Computed values

According to PET-OMat-S (machine-learned potential), NaLiI6O16 (P-4) (+0.8% biaxial strain in the (100) plane) (remark: doubtful: the cells may differ in a second way, such as a distortion that only some of them made, so their differences needn't come from the stated change) has a volume of 17 Å³/atom.
At the PBEsol level, Nb4TiCN4 (C2/m) shows a volume of 10 Å³/atom.
According to LDA, MoMgPb2O6 (I4/m) (-3% biaxial strain parallel to (001)) has a volume of 12 Å³/atom.
At the PET-OMat-S (machine-learned potential) level, cubic perovskite strontium tin oxide shows a volume of 14 Å³/atom. In the lab, SrSnO3 (Pnma) shows a volume of 13.13 Å³/atom (diffraction).
According to Stillinger-Weber (force field), Zn3HgS4 (Pm) (+3% biaxial strain parallel to (010)) has a volume of 21 Å³/atom.
At the PBE level, GeSc2SeTe3 (Imm2) (-0.8% strain applied along the [010] axis) shows a volume of 28 Å³/atom.
According to GFN1-xTB (tight binding), GeSi4 (R3m) (-1% biaxial strain parallel to (10-10)) has a volume of 22 Å³/atom.
According to PET-MAD-S 1.6 (machine-learned potential), Ti2VNbSi4 (Pmmm) has a volume of 14 Å³/atom.
According to PBEsol, Pb2Y (Cmce) has a volume of 28 Å³/atom. In experiments on Pb2Y (Cmcm), the volume is 27.77 Å³/atom (diffraction).
At the PET-OMat-S (machine-learned potential) level, SrK2GeI6 (P4/mmm) (pressurized to 1.5 GPa) shows a volume of 44 Å³/atom.
At the r2SCAN+rVV10 level, Zn3GeO4 (R3m) (+0.5% biaxial strain parallel to (0001)) shows a volume of 12 Å³/atom.
At the PBE level, C14 Laves phase NbFe2 (P63/mmc) (no spin) shows a volume of 13 Å³/atom.